ordered W<sub>0.5</sub>Mo<sub>0.5</sub>Al [P4mm], W<sub>Mo</sub>[0], simulation box of 32 atoms; r²SCAN; density of electronic states g(E) within roughly 0.4 eV on either side of the Fermi level 0.478 states/eV per atom
TaMoSi [P-62m], (10-10) face, d<sub>slab</sub> = 17.9 Å; HSE; work function Φ 4.4 eV
Ni2PO5 [Fddd]; GGA-PBEsol; unit-cell parameter a 7.461 angstrom; lattice constant b 7.484 angstrom; lattice parameter c 11.70 angstrom
TiSi [Cmcm]; HSE; density of electronic states g(E) within roughly 0.4 eV on either side of the Fermi level 0.325 states/eV per atom
L21 Co<sub>2</sub>FeAl, vanadium-on-aluminum substitution, with 12.5% vanadium; r²SCAN (remark: doubtful); density of electronic states g(E) within roughly 0.4 eV on either side of the Fermi level 0.247 states/eV per atom; spin polarisation near the Fermi level 53.66 %; net spin magnetisation per cell 42 Bohr magnetons; largest local spin magnetic moment μ<sub>spin</sub> 2.973 Bohr magnetons
Ga<sub>5</sub>AlN<sub>5</sub>As [Cm], O<sub>N</sub> (site 3 of 5), 1/15 substitution; GGA-PBEsol; energy of substitution -1.1 eV
Sc<sub>2</sub>ZrNiAu<sub>2</sub>Al<sub>3</sub> [Amm2], (010) face, d<sub>slab</sub> = 6.2 Å; GGA-PBEsol; surface formation energy 1.8 J/m2
CaCu<sub>3</sub>Ir<sub>4</sub>O<sub>12</sub> [Im-3], Fe<sub>Cu</sub>, 1/6 substitution; r²SCAN (remark: doubtful: the average over energy may be far from the value at the Fermi level itself, and can even change the other way); density of electronic states g(E) within roughly 0.4 eV on either side of the Fermi level 0.458 states/eV per atom
Zn<sub>3</sub>S<sub>2</sub>Te [P3m1], (11-20) face, d<sub>slab</sub> = 4.0 Å; GGA-PBEsol; calculated minimum vertical band gap 2.719 eV
Co<sub>4</sub>ZnGa<sub>3</sub> [R-3m], (10-10) face, d<sub>slab</sub> = 4.6 Å; HSE; net magnetic moment μ 0.7 μ_B/atom
CsBeF<sub>3</sub> [P2<sub>1</sub>2<sub>1</sub>2<sub>1</sub>]; GGA-PBEsol; cell volume per atom 18 Å3/atom; vs measured: CsBeF3 (Pnma): volume = 18.54 Å³/atom (diffraction)
BaPtZnIn [R3m]; r²SCAN; unit-cell parameter a 4.519 angstrom; lattice parameter c 18.06 angstrom
Sc<sub>3</sub>CAs [Cmcm], V<sub>As</sub>[0], 30-atom cell, chemical potentials of the pure elements; PET-OMat-S (machine-learned potential); formation energy 3.5 eV
Sc<sub>3</sub>Au<sub>2</sub>Cu [P4/mmm]; rev-vdW-DF2 (remark: doubtful: it includes the strain energy of another functional's geometry); enthalpy of formation -0.7 eV per atom
Mg2Ga [P63/mmc], (10-11) surface, 10.6 Å film; GGA-PBEsol; surface formation energy 0.7 J/m2
Ni3Ag6InSb [Cm]; HSE; cell volume per atom 16 Å3/atom
CsNaTiO<sub>3</sub> [Cmcm], P<sub>O</sub> (6-fold site), 1/18 substitution; r²SCAN; energy of substitution 6.2 eV
Li<sub>2</sub>CrCl<sub>4</sub> [C2/c], O<sub>i</sub>[0], simulation box of 28 atoms; PBEsol+U (remark: not the ground state); net spin magnetisation per cell 14 Bohr magnetons; largest local spin magnetic moment μ<sub>spin</sub> 3.843 Bohr magnetons
SrCa<sub>6</sub>Mg<sub>2</sub> [P4/mmm], Cd<sub>Ca</sub> (site 2 of 3), 1/24 substitution; HSE; energy of substitution -0.3 eV
Rb2PdI2Br4 [I4/mmm], V_Rb (q = 0) center, relative to the pure elements, supercell of 36 atoms; r²SCAN; formation energy 4.4 eV
ordered LaTa<sub>0.5</sub>Nb<sub>0.5</sub>O<sub>4</sub> [C2], N<sub>O</sub> (site 1 of 4), 1/16 substitution; HSE (remark: doubtful: it includes the strain energy of another functional's geometry); energy of substitution 5.3 eV
WC-type RuB, Pb<sub>Ru</sub>, 1/18 substitution; HSE; density of electronic states g(E) within roughly 0.4 eV on either side of the Fermi level 0.229 states/eV per atom
RbLiBr2 [Immm]; GGA-PBEsol; θ<sub>D</sub>^el 135.8 K
LiInP<sub>2</sub>O<sub>7</sub> [P2<sub>1</sub>], V<sub>O</sub>[0] (site 2 of 7), simulation box of 44 atoms; DD-r2SCANH; calculated widest DOS gap near the Fermi level E<sub>F</sub> 7.503 eV; calculated energy gap between occupied and unoccupied states 7.503 eV
Rb<sub>2</sub>CaBr<sub>4</sub> [C2/m]; GGA-PBEsol (remark: without LO-TO splitting); maximum zone-center phonon frequency (no LO-TO splitting) 203 cm-1
Y<sub>4</sub>Ge<sub>7</sub> [P2<sub>1</sub>], V<sub>Ge</sub>[0] (site 4 of 4), simulation box of 44 atoms; HSE; calculated energy gap between occupied and unoccupied states 0.000 eV
Cs<sub>4</sub>RuO<sub>4</sub>, slab model of the (010) surface, with a thickness of about 13 Å, orientation given in the ordered crystal's own axes; HSE; calculated E<sub>gap</sub> 1.4 eV
Ti<sub>3</sub>Zn<sub>3</sub>N [Fd-3m]; optB88-vdW (remark: doubtful: it includes the strain energy of another functional's geometry); enthalpy of formation -0.8 eV per atom
LaRhPdGa2 [P4/nmm], (100) surface, 4.3 Å film; vdW-DF3-opt2; density of electronic states g(E) within roughly 0.2 eV on either side of the Fermi level 0.467 states/eV per atom
LaLuB4C4 [P4/m]; PET-OMat-S (machine-learned potential); bulk modulus B<sub>0</sub> 169 GPa
SiSe [Cmc21], sheet, 2 layers; MVS; calculated minimum vertical band gap 0.917 eV
FeCoNi4 [Pmm2], (110) surface, 8.0 Å film; HISS; density of electronic states g(E) within roughly 0.2 eV on either side of the Fermi level 0.202 states/eV per atom; spin polarisation near the Fermi level 16.17 %; largest local spin magnetic moment μ<sub>spin</sub> 3.390 Bohr magnetons